Computed values

M06-SX gives BeCN2 in I-4m2, no. 119 a theoretical band-gap energy of 5.61 eV.
In the lab, unstrained HfSe2 (1T octahedral layered, P-3m1) shows a band gap of 1.13 eV. HSE06+D3(BJ) predicts that 1T-HfSe2 (uniaxial strain ε = -1% along [11-20]) has a theoretical band-gap energy of 1.03 eV.
MGGAC gives BeCd2Se3 in P3m1 a theoretical band-gap energy of 2.15 eV.
TPSS predicts that InZr3 in Pm-3n, no. 223 has a theoretical band-gap energy of 0.00 eV.
mBJ predicts that Al2InP2As in P3m1, no. 156 (biaxially strained by +4.5% in the (10-10) plane) has a theoretical band-gap energy of 1.00 eV.
GW (G0W0 from r²SCAN) gives Rb2NaInI2Cl2 in P2/m a theoretical band-gap energy of 5.29 eV.
HSE06 hybrid DFT gives Bi4SnSe7 in P-3m1, no. 164 (in the SnBi4S7 lattice) a theoretical band-gap energy of 0.36 eV.
r2SCAN meta-GGA gives MgK2ZnH2F4 in I4/mmm a theoretical band-gap energy of 5.36 eV.
As measured, CuGe2P3 (phase not stated) has a band gap of 0.9 eV (298 K). r2SCAN meta-GGA predicts that CuGe2P3 in Imm2 has a theoretical band-gap energy of 0.00 eV.
vdW-DF3-opt1 gives BaAgZn2Ga in Imm2 a theoretical band-gap energy of 0.00 eV.
HISS gives WRu3Al2 in P4/mmm (+2% biaxial strain in the (100) plane, other dimensions held) a theoretical band-gap energy of 0.00 eV.
PBEsol+U+SOC predicts that Lu2PdAg in P4/mmm has a theoretical band-gap energy of 0.00 eV.